Q: What does M06-HF give for Pb2HgSr4 (R-3m)?
A: The calculated minimum direct band gap is 4.233 eV.

Q: What does hybrid DFT (HSE06) give for CaCdOS (P63mc) (+1.5% uniaxial strain along [0001], other dimensions held)?
A: The nearest-neighbor distance averaged over all atoms is 2.295 Å, the shortest Ca–X distance (X in the first shell) is 2.347 Å and the longest center-to-vertex distance in the Ca coordination polyhedron is 2.347 Å.

Task: estimate the HSE06+D3(BJ) result for C8H7ClO2Ru (P-1) (+1% equibiaxial strain in (001)) (remark: doubtful).
Answer: orientationally averaged effective hole mass (harmonic average) 9.134 m_e

Q: What does DFT (r2SCAN) give for Cu3Co2Mo3 (R32) (remark: doubtful: a missing or small moment may come from starting with too little spin, or none)?
A: The average volume per atom is 13.0 Å^3/atom.

Q: What does PET-MAD-S 1.6 (machine-learned potential) give for ZnAg2SiS2Te2 (Pm)?
A: The average volume per atom is 25.0 Å^3/atom.

Q: What does DFT-PBEsol give for ferroelectric TaLiO3 (+2% [1-100] uniaxial strain, lateral dimensions fixed)?
A: The strain energy per atom is 2.617 meV/atom and the stress along the uniaxial loading direction (positive for tension) is 4.425 GPa.

Q: What does r2SCAN+SOC give for PtIrBaO6 (P312) (+0.5% equibiaxial strain in (0001)) (remark: doubtful: the gap is so narrow that the bands may be crossed or inverted)?
A: The calculated bandgap energy is 0.11 eV.

Q: What does DFT (r2SCAN) give for Sn2Pb5Se2Te5 (R3m)?
A: The average volume per atom is 32.5 Å^3/atom.

Task: estimate the hybrid DFT (HSE06) result for 1:2 ordered perovskite Ta2MgBa3O9 (under 9 GPa pressure).
Answer: lattice parameter a 5.668 Å, unit-cell parameter c 6.968 Å, theoretical density 8.072 g/cm3, nearest-neighbor distance averaged over all atoms 2.131 Å, shortest Ba–X distance (X in the first shell) 2.823 Å and longest center-to-vertex distance in the Ba coordination polyhedron 2.865 Å
Experimentally, Ta2MgBa3O9 (perovskite, P-3m1) at ambient pressure has a density of 7.637 g/cm³ (theoretical density from lattice constants). Experimentally, Ta2MgBa3O9 (trigonal, P-3m1) at ambient pressure has a = 5.782, c = 7.067 Å.

Task: estimate the DFT-PBEsol result for Cr3C2 (P4/mbm) (with the lattice vectors of Cr3B2).
Answer: nearest-neighbor distance averaged over all atoms 2.091 Å and mean first-shell distance ⟨R⟩ for the C site 2.088 Å

Q: What does DFT-PBEsol give for CrCdF6 (R-3)?
A: The highest spin magnetic moment among all atomic sites is 1.904 Bohr magnetons.

Task: estimate the r2SCAN+D3(BJ) result for C3H20N4O10 (Fmm2) (under 2 GPa pressure).
Answer: lowest zone-center optical phonon frequency (negative if imaginary) 69.39 cm^-1

Task: estimate the DFT (r2SCAN) result for Cr4WNb5 (P4/mmm).
Answer: DOS within ~0.2 eV of E_F 0.901 states/eV per atom, Voigt–Reuss–Hill shear modulus 57.19 GPa, Young's modulus E in the Hill approximation 157.8 GPa, C11 363.4 GPa, C12 144.9 GPa and C13 145.3 GPa

Q: What does DFT (r2SCAN) give for NiLaSb2 (P4/nmm)?
A: The E_f is -0.85 eV atom⁻¹.

Task: estimate the DFT (LDA) result for PdZr2Si2 (Immm) (remark: doubtful: the average over energy may be far from the value at the Fermi level itself, and can even change the other way).
Answer: DOS within ~0.2 eV of E_F 0.650 states/eV per atom

Task: estimate the r2SCAN+rVV10 result for CdNi2Br6 (P-31m).
Answer: C33 26.09 GPa, C44 4.76 GPa, highest spin magnetic moment among all atomic sites 1.545 Bohr magnetons and ν_H 0.290

Q: What does HSE06+D3 give for C6H8N2O2 (P21/c) (under 0.5 GPa pressure)?
A: The lattice parameter a is 3.951 Å, the unit cell dimension b is 8.809 Å, the unit-cell parameter c is 8.814 Å, the theoretical density is 1.553 g/cm3, the nearest-neighbor distance averaged over all atoms is 1.161 Å and the shortest C–X distance (X in the first shell) is 1.082 Å.
Experimentally, C6H8N2O2 (P21/c) has a = 3.997, b = 8.918, c = 8.925 Å (single crystal, 173 K, single-crystal X-ray diffraction, on the paper's own axes).

Task: estimate the MACE-MPA-0 (machine-learned potential) result for Fe2Ni5Mn (I4/mmm) (-2% equibiaxial strain in (001)).
Answer: strain energy per atom 8.273 meV/atom and avg. in-plane stress (+ = tension) -6.016 GPa

Task: estimate the hybrid DFT (HSE06) result for SnTiPb2O6 (P4/mmm).
Answer: calculated bandgap energy 3.07 eV

Task: estimate the PET-MAD-S 1.6 (machine-learned potential) result for Y2As (P4/nmm).
Answer: E_f -1.08 eV atom⁻¹

Task: estimate the TASK result for PdBaS2 (Cmcm) (-2% equibiaxial strain in (001)) (remark: doubtful).
Answer: orientationally averaged effective hole mass (harmonic average) 1.391 m_e

Q: What does hybrid DFT (HSE06) give for Al2Au5 (I4/mmm) (under 2.5 GPa pressure) (remark: doubtful: it relaxed to a cell whose proportions differ from the given one's by over 8%)?
A: The DOS within ~0.2 eV of E_F is 0.206 states/eV per atom.

Q: What does PBEsol+DMFT give for Cd4Co (Ibam)?
A: The maximum long-time d-shell magnetic moment in the paramagnetic phase is 0.708 Bohr magnetons, the maximum short-time (τ = 0) d-shell moment is 1.460 Bohr magnetons and the quasiparticle mass enhancement 1/Z is 2.063.

Q: What does GAM give for ZnGaInO4 (R3m) (ε_biax = +3% in the (11-20) plane, all other strains zero)?
A: The orientationally averaged effective hole mass (harmonic average) is 1.125 m_e, the strain energy per atom is 19.82 meV/atom and the avg. in-plane stress (+ = tension) is 8.598 GPa.

Task: estimate the DFT-PBEsol result for NiCoFeMn (Pmm2) (with the lattice vectors of MnFePtNi).
Answer: net spin moment 0.15 μ_B/atom
Measurements on unstrained NiCoFeMn (fcc, Fm-3m) find a saturation moment per atom of 0.19 μB (as-cast, not at 0 K).

Q: What does DFT (r2SCAN) give for Ni2In-type BaF2 (under 16 GPa pressure)?
A: The average electron effective mass is 0.53 m_e.

Task: estimate the DFT-PBEsol result for SnAlCo2 (I4/mmm).
Answer: DOS within ~0.4 eV of E_F 0.514 states/eV per atom, near-E_F spin polarization 0.13 %, highest spin magnetic moment among all atomic sites 0.650 Bohr magnetons and relative energy vs. the P4/mmm ordering with 67% heteroatomic pairs -11.81 meV/atom

Task: estimate the DFT (r2SCAN) result for TiMoCN (R3m) (at 9 GPa).
Answer: relative change in volume ΔV/V_0 -2.722 %

Task: estimate the PET-MAD-S 1.6 (machine-learned potential) result for Al5Cu6Nb (Cmmm) (remark: doubtful: it relaxed to a cell whose proportions differ from the given one's by over 8%; without LO-TO splitting).
Answer: top zone-centre optical mode 380 cm^-1

Task: estimate the DFT-PBEsol result for AlSiSbN4 (R3).
Answer: orientationally averaged effective hole mass (harmonic average) 1.613 m_e

Q: What does hybrid DFT (HSE06) give for W2Mo (Cmcm) (+2.4% biaxial strain in the (001) plane, other dimensions held)?
A: The DOS within ~0.2 eV of E_F is 0.360 states/eV per atom.

Task: estimate the LDA (VWN) result for PtTbSb (F-43m).
Answer: net spin moment 1.99 μ_B/atom